Computed values

ordered TaTiGe₀.₅Si₀.₅ (P4mm) / LAK / mean atomic volume 16.3 Å³ per atom
Pt-Ni compound PtNi (R3̄m), +1% biaxial strain in the (11-20) plane / LDA / mean atomic volume 12.9 Å³ per atom
Bi₅SbWO₁₂ (P1), +3% biaxial strain in the (010) plane / CHGNet 0.3.0 (machine-learned potential) / mean atomic volume 16.4 Å³ per atom
Ca-Zn-Sn compound CaZn₂Sn (Fm3̄m) / HSE06 / mean atomic volume 21.8 Å³ per atom
V-Ti-Re compound V₉Ti₂Re (Cmmm) / HSE06 / mean atomic volume 13.8 Å³ per atom
ScTaB₄ (scandium tantalum boride) (P6/mmm) / rev-vdW-DF2 / mean atomic volume 9.4 Å³ per atom
HfTiMoNi (F-43m) / AM05 / mean atomic volume 15.2 Å³ per atom
Ba-Au compound BaAu (P6₃/mmc) / PET-OMAD-S (machine-learned potential) / mean atomic volume 33.3 Å³ per atom [measured: BaAu (Pnma): volume 32.83 Å³/atom (diffraction)]
CaF2-type cobalt disilicide, -3% uniaxial strain along [111] / HSE06 / mean atomic volume 12.2 Å³ per atom [measured: unstrained CoSi2 (Fm-3m): volume 12.87 Å³/atom (diffraction)]
MgNaAgSnS₄ (I4̄), +2.4% uniaxial strain along [001] / PET-OMat-S (machine-learned potential) / mean atomic volume 25.6 Å³ per atom
ordered Ta₂Ga₀.₅In₀.₅C (P6̄m2) / r2SCAN / mean atomic volume 14.8 Å³ per atom
HfPtS₃Se (Cm) / optB88-vdW / mean atomic volume 22.2 Å³ per atom